1. PtCoGeSi (Pmn2_1, No. 31): MACE-MPA-0 (machine-learned potential) cell volume per atom 14.2 Å3/atom
2. α-Bi2SeO5 (Aem2, No. 39), -3% biaxial strain in the (100) plane: rev-vdW-DF2 cell volume per atom 15.5 Å3/atom; vs lab value: unstrained Bi2SeO5 (Aem2): volume 15.91 Å³/atom (293 K, diffraction)
3. Mn2AgO4 (Fd-3m, No. 227): PBE+U cell volume per atom 12.2 Å3/atom
4. HgPb2Sn (Cm, No. 8): MACE-MPA-0 (machine-learned potential) (remark: doubtful) cell volume per atom 29.3 Å3/atom
5. HfSnO4 (I4_1md, No. 109): DFT (PBE) cell volume per atom 12.8 Å3/atom
6. Al2Se2Te (R3m, No. 160): DFT-LDA cell volume per atom 22.6 Å3/atom
7. Na2AlBC2 (P-6m2), at 6 GPa: DFT-LDA cell volume per atom 11.0 Å3/atom
8. NbPSe (Immm): DFT (PBEsol) cell volume per atom 17.0 Å3/atom; vs lab value: volume 17.15 Å³/atom (diffraction)